## GdAl2 (space group Fd-3m, #227)
r2SCAN+rVV10 results
total magnetic moment per atom: 2.5 μB/atom
experiment: saturation moment per atom = 2.33 μB (C15)

## orthoferrite SmFeO3 (space group Pnma)
revTPSS results
remark: in its own antiferromagnetic order; 4f moments left out
total magnetic moment per atom: 0.0 μB/atom
experiment: saturation moment per atom = 0.0082 μB (orthoferrite, in a saturating field, weak ferromagnetic moment of canted antiferromagnet)

## orthorhombic iridium monosilicide
r2SCAN meta-GGA results
total magnetic moment per atom: 0.0 μB/atom

## mullite-type BiMn2O5
vdW-DF2 results
remark: in its own antiferromagnetic order
total magnetic moment per atom: 0.0 μB/atom

## chromium(II) chloride (space group Pnnm, #58)
revTPSS results
remark: in its own antiferromagnetic order
total magnetic moment per atom: 0.0 μB/atom

## EuIn2As2 (space group P63/mmc, #194)
GGA-PBE results
total magnetic moment per atom: 1.4 μB/atom
experiment: saturation moment per atom = 1.38 μB (single crystal, in a saturating field, 2 K, magnetization isotherm)

## Y5Sn3 (space group P63/mcm, #193)
LAK results
total magnetic moment per atom: 0.0 μB/atom

## spinel iron chromium sulfide
LAK results
remark: in its own antiferromagnetic order
total magnetic moment per atom: 0.0 μB/atom
experiment: saturation moment per atom = 0.214 μB (spinel)

## CaC2-type cerium dicarbide
revTPSS results
total magnetic moment per atom: 0.0 μB/atom

## spinel cadmium chromium sulfide
r2SCAN meta-GGA results
total magnetic moment per atom: 0.9 μB/atom
experiment: saturation moment per atom = 0.8571 μB

## Pd2HfIn (space group Fm-3m)
optB88-vdW results
total magnetic moment per atom: 0.0 μB/atom

## Cr2SiO4 (space group Fddd)
RPBE results
remark: in its own antiferromagnetic order
total magnetic moment per atom: 0.0 μB/atom

## manganese tetraboride (space group P21/c, #14)
HSE06+D3 results
remark: in its own antiferromagnetic order
total magnetic moment per atom: 0.0 μB/atom

## CaIrO3 (space group Cmcm)
PBE+D3 results
remark: in its own antiferromagnetic order
total magnetic moment per atom: 0.0 μB/atom
experiment: saturation moment per atom = 0.008 μB (polycrystal, 5 K, SQUID magnetometry)

## tantalum trichloride (space group C2/m, #12)
BEEF-vdW results
total magnetic moment per atom: 0.0 μB/atom

## perovskite KCuF3 (space group I4/mcm)
vdW-DF3-opt2 results
remark: in its own antiferromagnetic order
total magnetic moment per atom: 0.0 μB/atom

## CoS2 (space group Pa-3)
DFT-LDA results
total magnetic moment per atom: 0.0 μB/atom
experiment: saturation moment per atom = 0.28 μB (ground state)

## fluorite terbium dioxide (space group Fm-3m, #225), explicit 4f valence electrons
GGA-PBE results
remark: in its own antiferromagnetic order
total magnetic moment per atom: 0.0 μB/atom

## dichromium nitride (space group P-31m, #162)
optB86b-vdW results
total magnetic moment per atom: 0.0 μB/atom

## orthorhombic gadolinium aluminate
HSEsol results
remark: in its own antiferromagnetic order
total magnetic moment per atom: 0.0 μB/atom

## EuOs4Sb12 (space group Im-3)
r2SCAN0 results
remark: in its own antiferromagnetic order
total magnetic moment per atom: 0.0 μB/atom
experiment: saturation moment per atom = 0.3529 μB (1.8 K, magnetisation)

## blue bronze K3Mo10O30
vdW-DF3-opt2 results
total magnetic moment per atom: 0.0 μB/atom

## YbAgGe (space group P-62m, #189)
BLYP results
total magnetic moment per atom: 0.0 μB/atom

## iseite (Mn2Mo3O8)
HSEsol results
total magnetic moment per atom: 0.0 μB/atom

## Cu12Sb4S13 tetrahedrite
r2SCAN+rVV10 results
total magnetic moment per atom: 0.1 μB/atom

## FeSi-type chromium monosilicide
GGA-PBE results
total magnetic moment per atom: 0.2 μB/atom

## infinite-layer LaNiO2
r2SCAN+D4 results
remark: in its own antiferromagnetic order
total magnetic moment per atom: 0.0 μB/atom

## Li2EuGeS4 (space group I-42m, #121)
PBE+D3 results
remark: in its own antiferromagnetic order
total magnetic moment per atom: 0.0 μB/atom

## CeSn3 (space group Pm-3m)
RPBE results
remark: in its own antiferromagnetic order
total magnetic moment per atom: 0.0 μB/atom

## Th3Si2 (space group P4/mbm, #127)
PBE0 results
total magnetic moment per atom: 0.0 μB/atom

## cobalt(II,III) oxide (space group Fd-3m, #227)
AM05 results
remark: in its own antiferromagnetic order
total magnetic moment per atom: 0.0 μB/atom

## A15 V3Sn
rVV10 results
total magnetic moment per atom: 0.0 μB/atom